First-principles data

[PBEsol] WMo7N8 (space group P-6m2): unit-cell parameter a = 2.833 Å, unit cell dimension c = 22.64 Å, volumetric mass density = 10.21 g cm⁻³, mean nearest-neighbour (NN) spacing = 2.143 Å, min. N–1NN distance = 2.120 Å, first-shell N bond distance (max.) = 2.226 Å
[PET-OMat-S (machine-learned potential)] L12 VPt3: formation energy from the elements = -0.44 eV atom⁻¹ [observed: VPt3 (I4/mmm): formation enthalpy -110 kJ/mol, or -0.284 eV/atom (direct synthesis calorimetry at 1473 K)]
[revPBE] Pd3Sn (space group Pmmn), +1.6% biaxial strain in the (100) plane: calculated band gap = 0.00 eV
[PBEsol] CuSn4 (space group Ccce, orthorhombic), +3% equibiaxial strain in (010) (remark: doubtful): mean density of states in a window of roughly ±0.2 eV centred on EF = 0.502 states/eV per atom
[LDA] arsenic pentoxide (As2O5) (space group Fdd2, orthorhombic), -2.4% equibiaxial strain in (100): atomic volume = 13.7 A^3/atom [observed: unstrained As2O5 (P212121): volume 12.07 Å³/atom (diffraction)]
[revTPSS] ZrMo3N4 (space group P-3m1, trigonal), at 3 gigapascals: mean density of states in a window of roughly ±0.2 eV centred on EF = 0.379 states/eV per atom
[PBE] ZrSiC2 (space group P3m1, trigonal) (remark: doubtful: the gap is so narrow that the bands may be inverted): mh* (harmonic average over directions) = 0.242 m₀
[r2SCAN] LaPd2Ge2 (space group I4/mmm, tetragonal), -3% uniaxial strain parallel to [001]: unit-cell parameter a = 4.437 Å, unit cell dimension c = 9.825 Å, volumetric mass density = 8.532 g cm⁻³, mean nearest-neighbour (NN) spacing = 2.664 Å, min. La–1NN distance = 3.310 Å, first-shell La bond distance (max.) = 3.373 Å [observed: unstrained LaPd2Ge2 (CeAl2Ga2 type, I4/mmm): a = 4.338, c = 10.063 Å]